Calculated properties

At the DFT-PBEsol level, rock-salt NbC [Fm-3m] (remark: without LO-TO splitting) shows a highest Γ-point phonon frequency of 542 cm^-1. When NbC (Fm-3m) is measured, the zone-centre TO phonon is 17 THz (zone-centre optical mode, TO and LO not distinguished). At the DFT-PBEsol level, TiMoN [P3m1] shows a DOS within ~0.2 eV of EF of 0.399 states/eV per atom, an average electron speed at the Fermi level of 4.959 10⁵ m/s, a Voigt–Reuss–Hill shear modulus of 134.2 GPa, an E_VRH of 340.7 GPa, an elastic modulus C11 of 463.2 GPa and an elastic modulus C12 of 108.3 GPa. According to spline MEAM (force field), cubic molybdenum [Im-3m] (+0.75% shear strain between [110] and [001]) has an E_strained − E_unstrained of 0.267 meV atom⁻¹ and a tangential stress of 0.719 GPa. According to DFT-PBE, gallium(III) antimonide-I (+2% biaxial strain in the (001) plane) has a mean atomic volume of 31.0 A^3/atom. According to DFT-PBE, cubic perovskite cesium calcium tribromide [Pm-3m] has an electron effective mass m* of 0.34 m_e. At the PET-OMAD-S (machine-learned potential) level, ilmenite cadmium metatitanate (remark: without LO-TO splitting) shows a highest Γ-point phonon frequency of 668 cm^-1. As measured, it has a highest zone-centre phonon of 694 cm⁻¹ (powder, Raman spectroscopy). At the DFT (LDA) level, hexagonal AuGaO2 [P63/mmc] shows a DOS within ~0.2 eV of EF of 0.060 states/eV per atom. At the DFT-PBEsol level, cubic VRuSi [F-43m] shows an E_form of -0.25 eV/atom. According to DFT (LDA), tetragonal AlB2N3 [I-4m2] (+1% biaxial strain in the (100) plane) (remark: doubtful) has a directionally averaged hole effective mass (harmonic mean) of 0.808 m_e. At the rSCAN level, cubic zinc telluride [F-43m] shows an electron effective mass m* of 0.11 m_e. As measured, it has an electron mass of 0.124 m_e. At the r²SCAN+SOC level, hexagonal TiTaAg2 [P-6m2] (remark: doubtful) shows an average electron speed at the Fermi level of 2.936 10⁵ m/s. According to PET-OMAD-S (machine-learned potential), LuAsO4 [I41/amd] has a Voigt–Reuss–Hill shear modulus of 55.24 GPa, an E_VRH of 143.4 GPa, an elastic modulus C11 of 187.6 GPa, an elastic modulus C12 of 54.35 GPa, an elastic modulus C13 of 76.43 GPa and an elastic modulus C33 of 312.2 GPa.